With GGA-PBEsol, we obtain for CaPb3 (Pm-3m) (-3% biaxial strain in the (001) plane) a calculated band gap of 0.00 eV. In experiments on unstrained CaPb3 (L1_2, Pm-3m), the band gap is 0 eV (a metal, no gap).
With GGA-PBEsol, we obtain for Ta$_{3}$Os (Pm$\bar{3}$n) (+0.75% strain applied along the [110] axis) a near-Fermi-level density of states (DOS, window half-width ≈ 0.2 eV) of 0.581 states/eV per atom, a strain energy per atom of 0.763 meV/atom and a uniaxial normal stress (compression negative) of 1.963 GPa.
With DFT-LDA, we obtain for Nb$_{2}$MoIrO$_{8}$ (Imm2) a near-Fermi-level density of states (DOS, window half-width ≈ 0.4 eV) of 0.371 states/eV per atom and a largest local magnetic moment (spin contribution) of 0.004 Bohr magnetons.
Calculations on AuIn$_{2}$SnBi (P3m1) ((0001) in-plane biaxial strain of +1.5%) with r²SCAN yield a volume of 27.7 Å3/atom.
Calculations on lanthanum indium oxide (Pm$\bar{3}$m) with RS-DDH yield a calculated minimum direct band gap of 4.744 eV.
Calculations on a sheet of WMoO6 (+0.8% biaxial strain in its plane) with HSE (remark: doubtful) yield an IP of 9.32 eV.
With TM, we obtain for MoTi$_{4}$N$_{5}$ (I4/mmm) a near-Fermi-level density of states (DOS, window half-width ≈ 0.2 eV) of 0.431 states/eV per atom.
With HSE, we obtain for La$_{2}$InO$_{2}$ (I4/mmm) ((001) in-plane biaxial strain of +0.8%) a near-Fermi-level density of states (DOS, window half-width ≈ 0.2 eV) of 0.568 states/eV per atom, a strain energy per atom of 1.222 meV/atom and an average in-plane normal stress (+ tensile, − compressive) of 0.872 GPa.
Calculations on alpha-manganic oxide (Ia$\bar{3}$) with GGA-PBEsol yield a magnetization M of 1.60 μ_B/atom.
With PET-OMAD-S (machine-learned potential), we obtain for BaSr$_{3}$SeTe$_{3}$ (Amm2) ((010) in-plane biaxial strain of -2%) a strain energy per atom of 9.105 meV/atom and an average in-plane normal stress (+ tensile, − compressive) of -2.164 GPa.
Calculations on RuNi$_{2}$Cu$_{2}$ (Imm2) with GGA-PBEsol yield a volume of 11.4 Å3/atom.
Calculations on sodium metathioantimonite (C2/m) with PBEsol+D3(BJ) yield a calculated band gap of 0.34 eV. Measurements on NaSbS2 (C2/c) find an optical gap of 1.73 eV (at room temperature, by diffuse reflectance, on a powder).